compound; space group; case; method; remark; result; expt.
MgCs2I3Br; Immm, orthorhombic; -; DFT-PBEsol; -; bulk modulus 15 GPa; -
AlAg2NaCl6; R3, rhombohedral; -; DFT-PBEsol; -; formation energy -1.17 eV/atom; -
SnZn2Te4; I-4, tetragonal; -; DFT-PBEsol; -; bulk modulus 33 GPa; -
M'-lutetium orthotantalate; -; +2.4% biaxial strain in the (100) plane; DFT-PBEsol; -; V/N 12.1 Å^3/atom; unstrained LuTaO4 (P2/c): volume 11.92 Å³/atom (diffraction)
potassium hexafluoroniobate(V) (KNbF6); Fm-3m, cubic; -; DFT-PBEsol; -; lowest optical-branch frequency at the BZ center (negative for an imaginary mode) 20.35 cm⁻¹; -
GaAlB2N4; R3m; -; DFT-HSE06; -; calculated E_g 4.01 eV; -
Sc3O; P6322, hexagonal; -; DFT-r2SCAN; -; V/N 17.9 Å^3/atom; -
Cs2LaKI6; R3, rhombohedral; -; DFT-r2SCAN; without LO-TO splitting; maximum zone-center phonon frequency (no LO-TO splitting) 135 cm⁻¹; -